First-principles data

| Crystal | Space group | Theory | Result | lab value |
|---|---|---|---|---|
| monoclinic germanium phosphide | - | GW (G0W0 from r2SCAN) | calculated direct gap E$_g$^dir 1.41 eV; quasi-particle pole strength at the valence band top 0.77; QP renormalization factor Z$_{CBM}$ 0.78; calculated band-gap energy (incl. SOC) 1.21 eV; calculated minimum vertical band gap in the presence of SOC 1.41 eV | band gap 0.9 eV |
| BaSr$_2$F$_7$ | No. 12 | r2SCAN meta-GGA | net spin moment 0.10 Bohr magnetons per atom | - |
| Ca$_2$Cu(PO$_4$)$_2$ | No. 12 | HSE06 hybrid DFT | calculated direct gap E$_g$^dir 4.28 eV | - |
| TiRu$_3$Al$_2$ | No. 123 | r2SCAN meta-GGA | interband contribution to ε$_2$ at 3 eV 23; interband contribution to ε$_2$ at 5 eV 9.2 | - |
| Tl$_2$CuNiF$_6$ | No. 123 | r2SCAN+U | formation energy -2.04 eV per atom | - |
| Mn$_4$CoIrSi$_2$ | No. 115 | r2SCAN meta-GGA | 3p-projected electron count per Si site in the occupied bands 3.2; silicon 3p band centre (filled states only, Fermi level at zero) -4.96 eV | - |
| Mg$_3$ReH$_7$ | No. 194 | r2SCAN meta-GGA | basal-plane hole effective mass 3.0 m_e; hole effective mass along c 4.4 m_e | - |
| MnFeN$_2$ | No. 122 | r2SCAN meta-GGA | interband contribution to ε$_2$ at 0.5 eV 53; interband contribution to ε$_2$ at 0.75 eV 26; interband contribution to ε$_2$ at 1 eV 21; interband contribution to ε$_2$ at 1.25 eV 15; interband contribution to ε$_2$ at 1.5 eV 12; interband contribution to ε$_2$ at 2 eV 14 | - |
| Na$_3$In$_3$VCl$_8$ | No. 166 | r2SCAN+U+rVV10 | mean V spin moment together with the spin it induces in its surroundings 3 Bohr magnetons | - |
| SrAu2Zn2 | I4/mmm | r2SCAN meta-GGA | N(E$_F$) 0.40 per eV per atom | - |
| Ti$_4$CrIr$_3$ | No. 123 | r2SCAN meta-GGA | Ti-3d N(E$_F$) per eV per Ti atom 0.74; Cr-3d N(E$_F$) per eV per Cr atom 0.61; Ir-5d N(E$_F$) per eV per Ir atom 0.74 | - |
| Sr3V2H2O5 | Immm | r2SCAN meta-GGA | principal EFG component V$_{zz}$ at the V site -2.94 ×10²¹ V/m²; asymmetry parameter of the electric field gradient at V 0.09; V quadrupolar coupling constant C$_Q$ (absolute value) 3.70 MHz; highest NQR transition frequency for V 0.793 MHz; principal EFG component V$_{zz}$ at the H site 1.03 ×10²¹ V/m²; asymmetry parameter of the electric field gradient at H 0.02 | - |
| Zr$_2$Rh$_3$Cu$_4$ | No. 12 | r2SCAN meta-GGA | principal EFG component V$_{zz}$ at the Zr site 2.81 ×10²¹ V/m²; asymmetry parameter of the electric field gradient at Zr 0.91; Zr quadrupolar coupling constant C$_Q$ (absolute value) 12.0 MHz; highest NQR transition frequency for Zr 3.21 MHz | - |
| SrCrIrO$_6$ | No. 149 | r2SCAN meta-GGA | 3d-projected electron count per Cr site in the occupied bands 3.9; Cr 3d-band center vs. VBM (occupied states) -3.22 eV; 5d-projected electron count per Ir site in the occupied bands 6.1; Ir 5d-band center vs. VBM (occupied states) -4.97 eV; 2p-projected electron count per O site in the occupied bands 4.9; O 2p-band center vs. VBM (occupied states) -3.62 eV | - |
| Y$_8$C$_3$OSe$_3$ | No. 166 | r2SCAN meta-GGA | reflectance at a wavelength of 450 nm 28 %; reflectance at a wavelength of 550 nm 33 %; reflectance at a wavelength of 633 nm 31 %; reflectance at a wavelength of 650 nm 30 % | - |
| AcO(NO3) | Pmmn | r2SCAN meta-GGA | valence-band separation E$_{v1}$ − E$_{v2}$ 0.00 eV | - |
| Cr$_3$P | No. 223 | r2SCAN meta-GGA | formation energy -0.18 eV per atom | Cr3P (I-4): formation enthalpy -0.4774 eV/atom (powder, 298.15 K, Knudsen effusion and DSC) |
| Ho$_3$ONSe$_2$ | No. 12 | r2SCAN shifted to the HSE06 gap | RI at 589 nm (vibration direction 39° from a) 2.50; n (λ = 589 nm, E at 47° to c) 2.57; index of refraction for b-polarized light (589 nm) 2.59 | - |
| NaPaI$_4$ | No. 12 | r2SCAN+rVV10 | hole effective mass parallel to the layers 3.4 m_e; m$_h$* (DOS) 7.1 m_e; effective density of states in the valence band at 300 K 4.8e+20 cm^-3; energy separation to the next valence band of the same spin 0.04 eV; energy separation between the spin-up and spin-down valence-band maxima 2.34 eV | - |
| Te$_3$Se | No. 12 | r2SCAN+rVV10 | elastic constant C$_{11}$ 49.7 GPa; elastic constant C$_{12}$ 41.7 GPa; elastic constant C$_{13}$ 39.7 GPa; elastic constant C$_{22}$ 89.0 GPa; elastic constant C$_{23}$ 71.8 GPa; elastic constant C$_{33}$ 71.8 GPa | - |
| La$_2$Pd$_5$Si$_2$ | No. 123 | r2SCAN meta-GGA | La-5d N(E$_F$) per eV per La atom 0.55; La-4f N(E$_F$) per eV per La atom 0.053; Pd-4d N(E$_F$) per eV per Pd atom 0.22; Si-3p N(E$_F$) per eV per Si atom 0.51 | - |
| C$_9$H$_9$NO$_2$S | No. 2 | r2SCAN+rVV10 | S quadrupolar coupling constant C$_Q$ (absolute value) 2.95 MHz; highest NQR transition frequency for S 1.51 MHz | - |
| Pd$_2$PtBi | No. 51 | r2SCAN meta-GGA | ρλ along the worst axis 31.3 ×10⁻¹⁶ Ω m² | - |
| ZrVAl6 | P4/mmm | r2SCAN meta-GGA | elastic constant C$_{11}$ 225 GPa; elastic constant C$_{12}$ 90.7 GPa; elastic constant C$_{13}$ 47.4 GPa; elastic constant C$_{33}$ 247 GPa; elastic constant C$_{44}$ 107 GPa; elastic constant C$_{66}$ 142 GPa | - |
| Pd14ZnBi | P4/mmm | r2SCAN meta-GGA | average volume per atom 15.4 Å³ per atom | - |
| orthorhombic calcium chloride | No. 58 | r2SCAN+rVV10 | mean net atomic charge of Ca from Bader analysis 1.61 e; mean net atomic charge of Cl from Bader analysis -0.81 e | - |
| LiSrYS$_3$ | No. 12 | r2SCAN + spin-orbit coupling | valence-band spin splitting 0.00 meV; valence-band spin-splitting coefficient α 0.00 eV Å; SOC-induced conduction-band spin splitting 0.00 meV; linear spin-splitting coefficient of the conduction band 0.00 eV Å | - |
| Cs$_2$Rb$_3$H$_5$ | No. 12 | r2SCAN+rVV10 shifted to the HSE06 gap | n (λ = 589 nm, E at 54° to c) 1.70; RI at 589 nm (vibration direction 18° from a) 1.71; index of refraction for b-polarized light (589 nm) 1.71 | - |
| K$_3$MnCr$_2$Se$_6$ | No. 12 | r2SCAN meta-GGA | calculated band gap 0.00 eV | - |
| Y$_2$Cu$_5$Zn$_{12}$ | No. 166 | r2SCAN meta-GGA | average Bader volume of Y 16.0 Å³; average Bader volume of Cu 13.6 Å³; average Bader volume of Zn 15.0 Å³ | - |
| MgFe$_{22}$B$_6$ | No. 225 | r2SCAN meta-GGA | average volume per atom 10.6 Å³ per atom | - |
| C$_6$H$_{20}$CoN$_2$O$_{12}$ | No. 2 | r2SCAN+U+rVV10 | average volume per atom 8.0 Å³ per atom | volume 8.52 Å³/atom (298 K, diffraction) |